DFT results

Q: What does r²SCAN+D3 give for orthorhombic ZnSiN2 in Pna21?
A: The unit-cell edge length a is 5.216 Å, the b lattice parameter is 6.231 Å and the lattice constant c is 5.005 Å.
As measured, it has a = 5.246, b = 6.28, c = 5.022 Å (powder XRD, on the paper's own axes).

Q: What does LAK give for orthorhombic LiEuPSe₄ in Ama2, No. 40?
A: The unit-cell edge length a is 9.927 Å, the b lattice parameter is 10.031 Å and the lattice constant c is 7.617 Å.
In experiments on LiEuPSe4 (Ama2), a = 10.559, b = 10.415, c = 6.492 Å (crystal structure refinement, on the paper's own axes).

Q: What does OFR2 give for tetragonal Rh₂FeSn in I4/mmm, No. 139?
A: The unit-cell edge length a is 4.099 Å and the lattice constant c is 7.008 Å.
In the lab, Rh2FeSn (I4/mmm) shows a = 4.15, c = 6.912 Å (tetragonally distorted Heusler, 293 K).

Q: What does HSE give for Tl2TeBr6 in P4/mnc?
A: The formation energy from the elements is -0.67 eV per atom.